1. AuPS2 (Pm): HSE06+D3 calculated lowest direct bandgap 1.716 eV
2. monoclinic SrV2O6 (C2/c), (001) surface plane, film thickness 5.6 Å: HSE06 hybrid DFT calculated lowest direct bandgap 4.303 eV
3. orthorhombic TcP3 (Pnma): vdW-DF3-opt1 calculated lowest direct bandgap 0.467 eV
4. monoclinic Sc2Te3 (C2/c), (010) surface plane, film thickness 18.3 Å: HSE06 hybrid DFT calculated lowest direct bandgap 0.984 eV
5. tetragonal Ba2HfS2Se2 (I4/mmm), (100) surface plane, film thickness 12.3 Å: HSE06 hybrid DFT calculated lowest direct bandgap 1.756 eV
6. tetragonal Cu2AlBSe4 (I-4), (100) surface plane, film thickness 13.4 Å: HSE06 hybrid DFT calculated lowest direct bandgap 1.609 eV
7. monoclinic Pb5S2SeTe2 (C2/m): DFT (PBEsol) calculated lowest direct bandgap 0.417 eV
8. hexagonal PbSe (P63/mmc), (11-20) surface plane, film thickness 6.3 Å: mTASK calculated lowest direct bandgap 0.347 eV [observed: bulk PbSe (rocksalt, Fm-3m): smallest direct gap 0.29 eV (300 K, direct)]
9. orthorhombic InAlS2Se (Cmc21), 2D sheet, 1L: r2SCAN+D3(BJ) calculated lowest direct bandgap 2.682 eV
10. monoclinic KAuS3 (C2/c), (001) surface plane, film thickness 13.8 Å: AM05 calculated lowest direct bandgap 2.180 eV
11. Sr2GaNbO6 (I4/m), (100) surface, 11.1 Å film: N12 calculated lowest direct bandgap 2.801 eV [observed: bulk Sr2GaNbO6 (I4/m): band gap 3.8 eV (powder, diffuse reflectance)]
12. orthorhombic Ag2GeSSe2 (Cmc21), (010) surface plane, film thickness 3.6 Å: r2SCAN+rVV10 calculated lowest direct bandgap 1.727 eV
13. monoclinic Al3B5N5P3 (Cm), 2D sheet, 2 monolayers: r2SCAN+D3(BJ) (remark: doubtful: the cell may not be fully relaxed) calculated lowest direct bandgap 2.193 eV
14. Ba2CaB2S6 (C2/m), (100) surface, 5.0 Å film: HSE06 hybrid DFT calculated lowest direct bandgap 3.414 eV
15. monoclinic Cd4SSe3 (C2/m), (010) surface plane, film thickness 3.9 Å: HSE12s calculated lowest direct bandgap 1.800 eV
16. BiInO3 (Pna21), (100) surface, 11.9 Å film: EV93 calculated lowest direct bandgap 2.778 eV
17. monoclinic Li3Tl2Br5 (C2/m), (010) surface plane, film thickness 4.2 Å: HSE06 hybrid DFT calculated lowest direct bandgap 4.952 eV
18. m-ZrO2, (110) surface plane, film thickness 10.9 Å: HISS calculated lowest direct bandgap 6.040 eV [observed: bulk ZrO2 (monoclinic, P21/c): smallest direct gap 5.3 eV (electron energy loss spectroscopy)]
19. tetragonal In2GaAl2Sb5 (I-4m2): HSEsol calculated lowest direct bandgap 0.914 eV
20. MgCdSSe (Pmc21): HISS calculated lowest direct bandgap 3.285 eV
21. monoclinic CdHg2Se3 (Cc), (010) surface plane, film thickness 6.5 Å: HISS calculated lowest direct bandgap 1.919 eV
22. tetragonal Na2CdSiSe4 (I-4), (100) surface plane, film thickness 10.0 Å: DFT (PBEsol) calculated lowest direct bandgap 1.973 eV
23. monoclinic MgCd2Cl6 (C2/m), 2D sheet, 1L: HSE06+D3 calculated lowest direct bandgap 5.642 eV
24. monoclinic ZrTeS4 (C2/m), 2D sheet, 1L: HSE06+D3 calculated lowest direct bandgap 1.798 eV